DFT results

## Li3AuSe2 (space group R-3c, rhombohedral)
r2SCAN+rVV10 results
formation energy: -1.03 eV per atom

## SnC2O4 (space group C2/c, monoclinic)
r2SCAN+rVV10 results
computed band gap: 2.83 eV

## Ba2InO3Cl (space group P4/nmm, tetragonal)
r2SCAN with independent particles and G0W0's gap results
electronic permittivity by independent particles: 3.56
Abbe number: 37.5
spread of the onset of absorption between polarisations: 0.02 eV
absorption coefficient at 285 nm: 0.00 per μm

## LiBeSb (space group Pnma, orthorhombic)
r2SCAN+rVV10 results
volume: 17.5 Å³ per atom
observed: LiBeSb (P63mc): volume = 16.78 Å³/atom (diffraction)

## Rb2PdH6 (space group Fm-3m, cubic)
r²SCAN results
strongest Raman line between 1500 and 3000 cm⁻¹: 1966 cm⁻¹
scattering efficiency of the strongest Raman line between 1500 and 3000 cm⁻¹: 290.8 10⁻⁹ per cm and steradian
scattering efficiency of all the Raman lines between 1500 and 3000 cm⁻¹, longitudinal ones aside: 389.2 10⁻⁹ per cm and steradian
share of the strongest Raman line between 1500 and 3000 cm⁻¹ in the spectrum's area: 26 %

## Y3H4Cl2 (space group P-3m1, trigonal)
PBE results
density: 3.58 g/cm³
energy above competing phases: -2 meV/atom
cohesive energy: 3.94 eV/atom
states at Fermi level: 0.17 per eV per atom

## Zr4CuSi (space group I422, tetragonal)
anisotropic Eliashberg theory in PBEsol results
superconducting temperature by anisotropic Eliashberg theory: 2.1 K

## wurtzite ZnS (space group P63mc)
r2SCAN+rVV10 results
volume: 19.4 Å³ per atom
observed: volume = 19.81 Å³/atom (diffraction)